DFT results

* manganese diboride (P6/mmm), under biaxial strain of -1.6% in the (0001) plane: r²SCAN magnetization M 0.00 μB/atom; vs lab value: unstrained MnB2 (AlB2 type, P6/mmm): saturation moment per atom 0.0833 μB (bulk magnetic measurements)
* germanium(II) fluoride (Pnma), uniaxial strain ∥ [010]: +3%, transverse dimensions constant: rev-vdW-DF2 average nearest-neighbor distance 1.901 angstrom, shortest center-to-vertex distance in the F coordination polyhedron 1.851 angstrom, first-shell F bond distance (max.) 2.002 angstrom
* GeSb2Te4, sheet: rev-vdW-DF2 average nearest-neighbor distance 2.982 angstrom, vertical distance between the top and bottom atoms 11.11 angstrom, cell length a 4.244 angstrom, first-shell ⟨d⟩ at the Te site 3.040 angstrom
* HfZrTi2Si4 (Pm), +1% biaxial strain in the (010) plane: PBEsol first-shell Zr bond distance (max.) 2.936 angstrom, lattice strain Δd/d0 of the (010) planes -0.752 %
* In3P2Sb (P3m1): PET-OMat-S (machine-learned potential) (remark: without LO-TO splitting) highest Γ-point phonon frequency 295 cm-1; vs lab value: In3P2Sb (alloy, F-43m): highest zone-centre phonon 295 cm⁻¹ (film, room-temperature Raman scattering)
* zinc-blende GaAs (F-43m), +3% biaxial strain in the (001) plane: MACE-MPA-0 (machine-learned potential) frequency of the lowest Γ-point optical mode (negative values denote imaginary frequencies) 234.5 cm-1
* titanium(IV) oxide-II (Pbcn), +1% axial strain in the [010] direction: PET-MAD-S 1.6 (machine-learned potential) atomic volume 10.3 Å^3/atom; vs lab value: unstrained TiO2 (P42/mnm): volume 10.39 Å³/atom (300 K, diffraction)
* Ga9Gd2Ru3 (Cmcm): PBE+U atomic volume 17.2 Å^3/atom